* monoclinic Ge2Si3 (space group C2/m, no. 12), P on the Ge site (next to 4 Ge), 1 in 12: r2SCAN+rVV10 (remark: doubtful: it includes the strain energy of another functional's geometry) substitution energy 0.6 eV
* Ti2SiGe (space group P-6m2), neutral C interstitial, 36-atom cell: optB88-vdW density of states within about 0.4 eV of the Fermi level 0.576 states/eV per atom
* rhombohedral Cd5SeTe4 (space group R3m, no. 160), (010)-oriented surface, 4.5 Å film: r2SCAN ionization potential 5.6 eV
* Cs2O (space group R-3m): HSE06@PBE theoretical smallest direct gap 2.371 eV [measured: smallest direct gap 2.2 eV (powder, 4.2 K, optical absorption)]
* delafossite InCuO2 (space group R-3m, no. 166), (11-20)-oriented surface, 8.3 Å film: MACE-MPA-0 (machine-learned potential) surface energy 0.8 J/m²
* monoclinic GeP (space group C2/m, no. 12), atomically thin sheet, 3 layers: PBE+D3(BJ) electron affinity 4.2 eV
* hexagonal Al3InC3 (space group P-6m2, no. 187): PET-OMAD-S (machine-learned potential) energy of formation 0.3 eV per atom
* alpha-WO3 (space group P4/ncc, no. 130), (100)-oriented surface, 13.2 Å film: PBEsol electron affinity 7.5 eV [measured: WO3 (P21/c): electron affinity 6.4 eV]